DFT results

crystal; symmetry; method; remark; calculated energy band gap [eV]; experiment
SrTh₂Te₅; I4/mcm; hybrid DFT (HSE06); without spin-orbit coupling; 0.41; -
bismuth orthosilicate; I-43d; an optimally tuned hybrid with spin-orbit coupling; -; 5.55; optical gap 4.35 eV (single crystal, transmission cut-off wavelength)
MgBe2As2; P-3m1; hybrid DFT (HSE06); -; 0.96; -
SbSe₂; C2/m; hybrid DFT (HSE06); -; 1.32; -